Computed values

B2PN in P-4m2, #115 by DFT (r2SCAN) => ΔHf -0.36 eV/atom
LiScNbS4 in P2/m, #10 by SevenNet-l3i5 (machine-learned potential) => ΔHf -1.37 eV/atom
Ru2GeSi in Pmn2_1, #31 by WC (remark: doubtful: it includes the strain energy of another functional's geometry) => ΔHf -0.40 eV/atom
MgNb2O6 in P4_2/mnm, #136 by DFT-PBE => ΔHf -2.75 eV/atom; vs observed: MgNb2O6 (Pbcn): formation enthalpy = -2576 kJ/mol (powder, DSC heat of reaction of MgO with Nb2O5)
ScNO4 in I4_1/amd, #141 by MACE-MPA-0 (machine-learned potential) => ΔHf -1.44 eV/atom
Cu4SnP10 in R3m, #160 by PBEsol+D3(BJ) (remark: doubtful: it includes the strain energy of another functional's geometry) => ΔHf -0.10 eV/atom
InGaPAs in R3m, #160 by PET-OMat-S (machine-learned potential) => ΔHf -0.27 eV/atom
AuAsZr2O6 in P4/mmm, #123 by MACE-MPA-0 (machine-learned potential) => ΔHf -1.83 eV/atom
MgZnPt6O8 in Pm-3, #200 by MACE-MPA-0 (machine-learned potential) => ΔHf -0.76 eV/atom
HfSiC2 in P3m1 by DFT-PBEsol => ΔHf -0.06 eV/atom
SnMoSe2Te2 in P3m1, #156 by revTPSS (remark: doubtful: it includes the strain energy of another functional's geometry) => ΔHf -0.25 eV/atom
CoAuAg2 in Pmm2, #25 by DFT-PBE => ΔHf 0.24 eV/atom
Ti2NbGe6 in C222, #21 by DFT-PBE => ΔHf -0.40 eV/atom
Zr3NbO8 in R-3m, #166 by revPBE => ΔHf -3.07 eV/atom
Pt6GeSi2 in P-62m, #189 by PET-OMAD-S (machine-learned potential) => ΔHf -0.56 eV/atom
RuFeAl2 in P4/mmm, #123 by SevenNet-0 (machine-learned potential) => ΔHf -0.54 eV/atom
BaZn2Ga2 in P4/nmm, #129 by PW91 => ΔHf -0.34 eV/atom
MgSnS2 in P4mm, #99 by DFT (r2SCAN) (remark: doubtful: it includes the strain energy of another functional's geometry) => ΔHf -0.79 eV/atom
Sn4S4SeTe3 in R3m, #160 by rSCAN (remark: doubtful: it includes the strain energy of another functional's geometry) => ΔHf -0.32 eV/atom
MoTiCr2N4 in P2/m, #10 by DFT-PBE (remark: doubtful: it includes the strain energy of another functional's geometry) => ΔHf -0.64 eV/atom
CuSe in P6_3/mmc, #194 by PBEsol+D3(BJ) (remark: doubtful: it includes the strain energy of another functional's geometry) => ΔHf -0.06 eV/atom; vs observed: CuSe (α, P63/mmc): formation enthalpy = -39.5 kJ/mol (298.15 K, direct synthesis calorimetry)
Sn2ZrTiO6 in Pmm2, #25 by DFT-PBEsol => ΔHf -2.45 eV/atom
ZnSe in P6_3/mmc, #194 by SevenNet-l3i5 (machine-learned potential) => ΔHf -0.41 eV/atom; vs observed: ZnSe (F-43m): formation enthalpy = -163 kJ/mol
Ga3AlN4 in P3m1 by r2SCAN+SOC => ΔHf -0.89 eV/atom